{"formula": "NbV3O4(PO4)4", "sg": "I4", "xc": "r2SCAN+U", "volume per atom [Å3/atom]": 11.5}
{"formula": "PdHg", "sg": "P6_3/mmc", "xc": "r2SCAN", "density [g/cm³]": 13.98, "signed distance to the hull of all other phases (positive above) [meV atom⁻¹]": 93, "cohesive energy (E_coh) [eV/atom]": 2.41, "total density of states (TDOS) at EF [per eV per atom]": 0.32, "lab value": "PdHg (potarite, tetragonal, P4/mmm): density = 15.09 g/cm³ (from X-ray cell)"}
{"formula": "Te8Se", "sg": "C2", "xc": "r2SCAN", "net magnetization [μB per atom]": 0.00}
{"formula": "ZnGa3Al2As6", "sg": "P31m", "xc": "r2SCAN, for the best-conducting or the mean polarisation", "remark": "above a zero of ε1 at 0.71 eV that is too damped to count", "lowest plasmon energy ħω_p (highest-conductivity or averaged polarization) [eV]": 15.99}
{"formula": "NaAgZn4Sc2O8", "sg": "R-3m", "xc": "r2SCAN", "net magnetization [μB per atom]": 0.00}
{"formula": "K2GeH2", "sg": "P-1", "case": "(01-1) surface", "xc": "r2SCAN", "work function [eV]": 2.02}
{"formula": "InAl2BiSb2", "sg": "P3m1", "xc": "HSE06", "calculated bandgap [eV]": 0.78}
{"formula": "Li2ThS3", "sg": "C2/m", "xc": "r2SCAN", "volume per atom [Å3/atom]": 21.4}
{"formula": "Pd5Ag3Au4", "sg": "Pmm2", "xc": "r2SCAN", "density [g/cm³]": 13.94, "signed distance to the hull of all other phases (positive above) [meV atom⁻¹]": -4, "total density of states (TDOS) at EF [per eV per atom]": 0.19}
{"formula": "Na5Nd4Ge4O16F", "sg": "I-4", "xc": "r2SCAN", "E_f [eV/atom]": -2.63}
{"formula": "Tc2Os2C", "sg": "P63/mmc", "xc": "a learned potential, on a structure that the potential relaxed and DFT didn't", "V_MLIP (MLIP-relaxed geometry, not DFT-relaxed) [Å3/atom]": 12.28, "ΔEf with both energy and relaxation from an ML potential instead of DFT [eV/atom]": -0.030, "energy relative to competing phases from a machine-learning potential, on a geometry optimized with the potential but not with DFT [meV atom⁻¹]": 37}
{"formula": "BeAlAsSe", "sg": "R3m", "case": "temperature: 300, grain: 20", "xc": "Boltzmann equation in r2SCAN+rVV10", "κl,avg (300 K, phonon BTE, r2SCAN) [W/(m K)]": 43.77, "lowest principal lattice thermal conductivity at 300 K from the phonon Boltzmann equation with r2SCAN force constants [W/(m K)]": 42.98, "ratio of maximum to minimum directional lattice thermal conductivity at 300 K from the Boltzmann transport equation with the r2SCAN functional": 1.05, "average phonon linewidth-to-frequency ratio at 300 K from the Boltzmann transport equation with r2SCAN [%]": 0.66, "coherence fraction κC/(κP + κC) at 300 K from r2SCAN BTE calculations [%]": 0.20, "r²SCAN+rVV10 κl,avg at T = 300 K and grain size d = 20 nm [W/(m K)]": 7.61}
{"formula": "Rb2BaSnTe4", "sg": "P2_1/c", "xc": "r2SCAN+rVV10", "E_f [eV/atom]": -1.16}
{"formula": "Ag2NiGeO4", "sg": "P2/m", "xc": "r2SCAN+U", "net magnetization [μB per atom]": 0.00}
{"formula": "YVB4", "sg": "P6/mmm", "xc": "r2SCAN", "shear modulus [GPa]": 221, "elastic modulus [GPa]": 496}
{"formula": "CaPb2SnSe4", "sg": "P4/mmm", "xc": "r2SCAN+rVV10", "density [g/cm³]": 6.63, "signed distance to the hull of all other phases (positive above) [meV atom⁻¹]": 22, "cohesive energy (E_coh) [eV/atom]": 3.84, "total density of states (TDOS) at EF [per eV per atom]": 0.00}
{"formula": "Cd4Sn3", "sg": "R-3m", "xc": "r2SCAN", "net magnetization [μB per atom]": 0.00}
{"formula": "zinc-blende ZnSe", "sg": "F-43m", "case": "temperature: 300", "xc": "Boltzmann equation in the hybrid HSE06", "orientationally averaged κph at T = 300 K from the BTE with HSE06 force constants [W/(m K)]": 19.20, "HSE06-BTE phonon thermal conductivity at 300 K, minimised over all directions [W/(m K)]": 19.20, "κL,max/κL,min at 300 K (HSE06, BTE)": 1.00, "average phonon linewidth-to-frequency ratio at 300 K from the Boltzmann transport equation with HSE06 [%]": 0.92, "wave-like tunneling fraction of κL at 300 K from the Boltzmann transport equation with HSE06 [%]": 0.90, "lab value": "thermal conductivity = 18 W/(m K) (300 K, CVD material)"}
{"formula": "GaSbSe3", "sg": "R3m", "xc": "r2SCAN+rVV10", "volume per atom [Å3/atom]": 26.4}
{"formula": "W23Si44Bi8As2", "sg": "Pmmm", "xc": "r2SCAN, with independent particles", "365 nm k value of the film": 2.34, "film refractive index at 365 nm": 3.73}
{"formula": "rock-salt GeS", "sg": "Fm-3m", "case": "(100) surface", "xc": "r2SCAN", "ionization potential (IP) [eV]": 4.38, "lab value": "GeS (orthorhombic (GeS-type, Pnma)): ionisation energy = 5.7 eV (photoemission)"}
{"formula": "NaCa2GdFe4Ti8O24", "sg": "Pmm2", "xc": "r2SCAN+U", "remark": "the magnetic order is undecided", "largest site-resolved magnetic moment [μB]": 6.88, "μ0M [T]": 0.63, "E(lowest non-FM order) − E(FM) [meV per magnetic atom]": 0.0}
{"formula": "MnIr2Se4", "sg": "Fd-3m", "xc": "r2SCAN", "E_f [eV/atom]": -0.51}
{"formula": "La3Ni2N3", "sg": "I4/mmm", "xc": "r2SCAN", "density [g/cm³]": 7.09, "signed distance to the hull of all other phases (positive above) [meV atom⁻¹]": 52, "cohesive energy (E_coh) [eV/atom]": 5.55, "total density of states (TDOS) at EF [per eV per atom]": 0.39}